Simulation summary

According to DFT-PBEsol, Al$_{4}$Cu$_{4}$PdSn [#8] has a lattice parameter a of 12.33 Å, a unit cell dimension b of 4.157 Å, a c-axis lattice parameter of 7.018 Å, a mass density of 6.580 g cm⁻³, an average nearest-neighbour interatomic distance of 2.482 Å and an interaxial angle β in the conventional cell of 124.5 degrees. At the DFT-r2SCAN level, AgGaMg$_{2}$S$_{4}$ [#31] (remark: doubtful) shows a directionally averaged hole effective mass (harmonic mean) of 1.733 mₑ. At the DFT-PBE level, zincblende zinc sulphide shows a mean clamped-ion dielectric constant of 5.923. Experiment gives it an electronic permittivity of 5.07 (zincblende). According to DFT-PBEsol, alpha-cesium tin bromide (+1.2% (111) biaxial strain) has a computed band gap of 0.2 eV. According to SevenNet-l3i5 (machine-learned potential), Se$_{4}$TaY [#15] has a mean atomic volume of 25 Å³/atom. According to LDA (VWN), CoNiPd [#164] has a net spin moment of 0.9 μB per atom. According to DFT-PBE, Co$_{2}$Fe$_{2}$MnNi$_{7}$ [#47] has a net spin moment of 1.3 μB per atom. According to DFT (LDA), Ge$_{2}$SSe$_{3}$Sn$_{2}$ [#166] (+0.8% (0001) biaxial strain) has a strain energy of 0.766 meV atom⁻¹ and a mean in-plane stress σ$_{∥}$ (positive = tensile) of 0.763 GPa. At the WC level, body-centered cubic magnesium (remark: doubtful) shows a mean Fermi speed of 10.99 10⁵ m/s. According to WC, NaCl-type boron arsenide has a computed band gap of 0.0 eV. Measurements on BAs (zincblende, F-43m) find a band gap of 1.82 eV. At the DFT-HSE06 level, GaIn$_{5}$P$_{5}$Sb [#156] shows a computed band gap of 0.0 eV. According to SevenNet-l3i5 (machine-learned potential), rocksalt yttrium arsenide (in the unit cell of YP) has a Voigt–Reuss–Hill shear modulus of 51.56 GPa, a Hill Young's modulus E$_{H}$ of 133.3 GPa, a C11 of 225.4 GPa, a C12 of 47.89 GPa and a C44 of 35.26 GPa. According to MACE-MPA-0 (machine-learned potential), InAl3C3 [P-6m2] (-0.75% uniaxial strain along [1-100]) has a strain energy of 0.425 meV atom⁻¹ and an axial stress under uniaxial loading (tensile positive) of -1.322 GPa. At the vdW-DF2 level, IrO$_{8}$Ru$_{2}$Ti [#10] (uniaxial [100] strain of -0.8%) shows a density of electronic states g(E) within roughly 0.4 eV on either side of the Fermi level of 0.618 states/eV per atom, a strain energy of 0.194 meV atom⁻¹ and an axial stress under uniaxial loading (tensile positive) of -0.723 GPa. At the DFT (LDA) level, CrTaTe₄ [P2/m] shows a net spin moment of 0.4 μB per atom. At the DFT-PBEsol level, BIn$_{3}$N$_{4}$ [#156] shows a mean atomic volume of 13 Å³/atom. According to GLLB-SC, a nanosheet of PtS$_{2}$Se$_{2}$Sn (biaxial strain ε$_{∥}$ = -1.2%) has a computed min. direct gap of 1.922 eV. According to DFT-PBEsol, GeN$_{8}$Si$_{5}$ [#6] ([100] axis strained by +3%, remaining dimensions unchanged) has an average nearest-neighbour interatomic distance of 1.762 Å, a shortest N–X distance (X in the first shell) of 1.735 Å and a maximum distance from N to its first-shell neighbors of 1.867 Å. At the DFT-PBEsol level, a nanosheet of HfSe$_{6}$TiZr (biaxial strain ε$_{∥}$ = -1.2%) shows a strain energy of 2.930 meV atom⁻¹ and an average in-plane stress (tensile positive) of -1.004 N/m. At the TPSS level, C54 TiGe2 [Fddd] (remark: doubtful: it includes the strain energy of another functional's geometry) shows a ΔE$_{f}$ of -0.5 eV per atom. At the DFT-PBE level, PbSi$_{6}$Sn [#160] shows a bulk modulus K of 65 GPa. At the MACE-MPA-0 (machine-learned potential) level, rocksalt sodium bromide shows a bulk modulus K of 19 GPa. As measured, it has a bulk modulus of 19.6 GPa (298 K, compressibility). According to PBE+D3(BJ), α-SnO [P4/nmm] has a lattice parameter a of 3.838 Å, a c-axis lattice parameter of 4.747 Å, a mass density of 6.400 g cm⁻³, an average nearest-neighbour interatomic distance of 2.243 Å, a shortest O–X distance (X in the first shell) of 2.243 Å and a maximum distance from O to its first-shell neighbors of 2.243 Å. In experiments on it, a = 3.8, c = 4.84 Å and the density is 6.45 g/cm³ (given as specific gravity). According to DFT-PBEsol, CN$_{4}$Ta$_{2}$W$_{3}$ [#187] has a lowest optical phonon frequency at Γ (imaginary shown as negative) of 70.68 cm-1.